Calculated properties

AsFeNi₂O₆ in R3 by LDA -> largest local magnetic moment (spin contribution) 1.412 μ_B
IrCr₂O₆ in P4₂/mnm by PBE+U -> largest local magnetic moment (spin contribution) 2.820 μ_B
Cs₄Fe₂O₅ in C2/c by r²SCAN -> largest local magnetic moment (spin contribution) 3.850 μ_B
Zr6Os6FeGa16 in Fm-3m by PBE -> largest local magnetic moment (spin contribution) 1.390 μ_B
ReNi₂Si in Fm3̄m, on the lattice of MnNi2Si by PBEsol (remark: doubtful) -> largest local magnetic moment (spin contribution) 0.000 μ_B
TiFe15Al4 in P4/mmm by PBE -> largest local magnetic moment (spin contribution) 2.360 μ_B
CuCr₄VS₈ in F4̄3m, -3% biaxial strain in the (001) plane by PBE (remark: not the ground state) -> largest local magnetic moment (spin contribution) 2.804 μ_B, E_strained − E_unstrained 13.98 meV/atom, average in-plane stress (tensile positive) -4.209 GPa
NaKNiF₄ in I4mm, +1.2% biaxial strain in the (001) plane by LDA+U -> largest local magnetic moment (spin contribution) 1.756 μ_B
monoclinic MnSb2S4 in C2/m, +1.5% biaxial strain in the (001) plane by r2SCAN+rVV10 -> largest local magnetic moment (spin contribution) 4.402 μ_B, E_strained − E_unstrained 2.669 meV/atom, average in-plane stress (tensile positive) 1.235 GPa
NaLaRu₂O₆ in I4̄2m, +1.6% biaxial strain in the (001) plane, other dimensions held by PBE -> largest local magnetic moment (spin contribution) 1.078 μ_B, E_strained − E_unstrained 6.386 meV/atom, average in-plane stress (tensile positive) 5.432 GPa
AuH₄CoO₄ in P1̄ by HSE06 -> largest local magnetic moment (spin contribution) 1.831 μ_B
PbVO3 in P4mm, spins alternating (100) planes by HSE06 -> largest local magnetic moment (spin contribution) 0.987 μ_B
elpasolite Rb₂KCrF₆ by HSE06 -> largest local magnetic moment (spin contribution) 2.886 μ_B
CdMnSe₂ in Pm by mBJ -> largest local magnetic moment (spin contribution) 4.251 μ_B
EuCa2InN3 in Cmcm by PBE+U -> largest local magnetic moment (spin contribution) 6.610 μ_B
Fe₂Se₃O₉ in P6₃/m by PBEsol (remark: not the ground state) -> largest local magnetic moment (spin contribution) 3.930 μ_B
CrNbO₄ in Cmcm by r²SCAN (remark: not the ground state) -> largest local magnetic moment (spin contribution) 2.844 μ_B
Ni9HgTl2 in I4mm by PBE -> largest local magnetic moment (spin contribution) 0.330 μ_B
rutile FeF₂ in P4₂/mnm by PBE+U -> largest local magnetic moment (spin contribution) 3.799 μ_B [experiment: ordered moment = 4.05 μB (rutile, powder, for Fe, neutron diffraction)]
V₄Ni₄B₂Si₅ in I4/mmm by PBE -> largest local magnetic moment (spin contribution) 0.000 μ_B
MnTe, sheet by HSE03 (remark: not the ground state) -> largest local magnetic moment (spin contribution) 3.978 μ_B
SrCa₄Co₅ in P2₁/m by PBE -> largest local magnetic moment (spin contribution) 1.200 μ_B
Mn₄Co₃AgO₁₂ in R3̄ by r²SCAN -> largest local magnetic moment (spin contribution) 3.440 μ_B
AgInV₂O₆ in P4/mmm by PBE (remark: doubtful) -> largest local magnetic moment (spin contribution) 0.409 μ_B